We ran HSE06 hybrid DFT on MoF$_5$ (space group C2/m, no. 12) (remark: it relaxed far from the starting structure) and found that its spin moment of Mo is 0.48 μB.

We ran MS2 on CaO (remark: without LO-TO splitting) and found that its top optical phonon is 277 cm-1. As measured, it has a highest zone-centre phonon of 295 cm⁻¹ (infrared dielectric response).

When kesterite CZGS (space group I-4) is calculated with RPBE, the energy of formation is -0.4 eV/atom.

We ran DFT-LDA on alpha-Mg$_3$Bi$_2$ (space group P-3m1, no. 164) and found that its bulk modulus is 43 GPa. Experiment gives Mg3Bi2 (P-3m1) a bulk modulus of 37 GPa (trigonal CaAl2Si2-type, 300 K, equation of state fit to powder XRD).